DFT results

- ordered Ga0.6Al0.4P0.8Sb0.2 (Imm2): DFT-LDA computed band gap 0.75 eV
- Pb2SnZnS4 (Pm): MS0 (remark: doubtful: it includes the strain energy of another functional's geometry) formation energy -0.44 eV per atom
- Bi2Sr2O2Se3 (C2/m), under 6 GPa pressure: HSE06 hybrid DFT volume 22.2 Å³ per atom [expt.: Bi2Sr2O2Se3 (P21/c) at ambient pressure: volume 24.33 Å³/atom (295 K, diffraction)]
- Ni4EuSb2 (I4/mcm): DFT (PBEsol) density 9.289 g/cm³, mean distance to the nearest neighbour 2.580 Å, lattice constant a 7.690 Å, lattice constant c 7.622 Å, shortest distance from Ni to another atom 2.493 Å
- Na2SiSe3 (Cmc21), (001)-plane biaxial strain: -1%: DFT (PBEsol) hole mass (harmonic mean over directions) 0.984 m_e, energy relative to the unstrained cell 1.201 meV/atom, mean in-plane stress, positive in tension -0.613 GPa
- C2H6Hg2O6S2 (C2/c), under 3 GPa pressure: rVV10 lowest optical phonon at the zone centre (negative if imaginary) 27.30 cm⁻¹
- WS2 (P-6m2), +1.5% biaxial strain in the (0001) plane, other dimensions held: rev-vdW-DF2 hole mass (harmonic mean over directions) 0.703 m_e, energy relative to the unstrained cell 6.898 meV/atom, mean in-plane stress, positive in tension 4.058 GPa [expt.: WS2 (single layer, P63/mmc): hole mass 0.4 m_e (monolayer, film, 110 K, ARPES)]
- GaNi2Fe (P4/mmm): PBEsol+SOC net magnetic moment 0.76 μB per atom [expt.: GaNi2Fe (orthorhombic martensite): saturation moment per atom 0.792 μB (5 K)]
- Ni8As2P (C2/m): DFT (PBEsol) lowest optical phonon at the zone centre (negative if imaginary) 12.50 cm⁻¹
- zinc tungstate (I41/a): DFT (PBEsol) hole mass (harmonic mean over directions) 2.643 m_e
- CuSc3O (Cmcm), under 1.5 GPa pressure: DFT (PBEsol) computed band gap 0.00 eV
- C34H44 (P-1), under 4.5 GPa pressure: DFT-LDA (remark: doubtful) hole mass (harmonic mean over directions) 3.377 m_e
- Ti2Ta (Fd-3m): rMS-RPBEl formation energy 0.22 eV per atom
- Cu2YbLiP2 (P-3m1): DFT (PBEsol) shear modulus (Hill average) 59.98 GPa, Young's modulus (Hill average) 149.4 GPa, elastic constant C11 223.6 GPa, elastic constant C12 63.60 GPa, elastic constant C13 44.43 GPa, elastic constant C33 149.4 GPa
- Ti4C3Bi (R-3m): PET-OMAD-S (machine-learned potential) volume 12.7 Å³ per atom
- BiTiBaNaO6 (F-43m): HSE06 hybrid DFT density 6.509 g/cm³, mean distance to the nearest neighbour 2.147 Å, lattice constant a 8.060 Å, mean distance from the Ba site to its 12 nearest neighbours 2.850 Å
- BaYCo2O5 (P4/mmm), spins alternating (001) planes: HSE06 hybrid DFT computed band gap 0.00 eV
- Fe4CoNi15 (P4/mmm), at 3 GPa: r2SCAN meta-GGA net magnetic moment 1.27 μB per atom
- BiIn2LuTe4 (P2/m), at the lattice parameters of LaIn2BiTe4: DFT (PBEsol) (remark: doubtful: differences from other cells or methods may come from unequal k-meshes, smearings or other settings) bulk modulus 28 GPa
- CoAu3C6N6 (P-31m): r2SCAN meta-GGA (remark: doubtful: two programs disagree under PBEsol) hole mass (harmonic mean over directions) 0.977 m_e
- SnW2Ta (Ama2): SCAN computed band gap 0.00 eV
- AmRbO2F2 (R-3m), (11-20)-plane biaxial strain: +2.25%: HSE06 hybrid DFT (remark: doubtful) computed band gap 2.75 eV
- Cu2LuLaO5 (Cm): PBEsol+DMFT computed band gap 0.00 eV
- ordered Cs2KSb0.5P0.5 (P-6m2), uniaxial strain ε = -1% along [0001]: SCAN0 computed smallest direct gap 1.569 eV